1. GaAl3N4 in P3m1: GW (G0W0 from PBEsol) theoretical direct band gap 4.837 eV; vs experimental value: Al0.75Ga0.25N (alloy, wurtzite, P63mc): band gap 5.25 eV (film, 300 K, deep-UV photoluminescence)
2. Nb₇MoN₈ in Pmm2, (010) in-plane biaxial strain of +0.8%: DFT-PBE density of states within about 0.4 eV of the Fermi energy 0.245 states/eV per atom, strain energy E_s 2.737 meV atom⁻¹, average of the two in-plane principal stresses (tension taken as positive) 5.297 GPa
3. RuNiAl₄ in R3̄m: MACE-MPA-0 (machine-learned potential) Voigt–Reuss–Hill shear modulus 41.30 GPa, E_Hill 110.1 GPa, elastic modulus C11 164.9 GPa, elastic modulus C12 82.48 GPa, elastic modulus C13 76.06 GPa, elastic modulus C33 188.7 GPa
4. pyrophanite (MnTiO₃) in R3̄, (0001) in-plane biaxial strain of -3%: DFT-PBEsol out-of-plane strain ε_⊥ for the (0001) orientation 2.789 %
5. α-Zr: DFT-PBE (remark: doubtful) average electron speed at the Fermi level 2.987 10⁵ m/s
6. Lu₂GaAlO₆ in Cm: PBEsol+D3 theoretical direct band gap 2.935 eV
7. ordered AlAs₀.₅Sb₀.₅ in P3m1, (0001) in-plane biaxial strain of -1%: DFT (LDA) theoretical band gap 0.36 eV
8. AlGa₃B₄N₄P₄ in P6̄m2: HSE06@PBE theoretical direct band gap 0.825 eV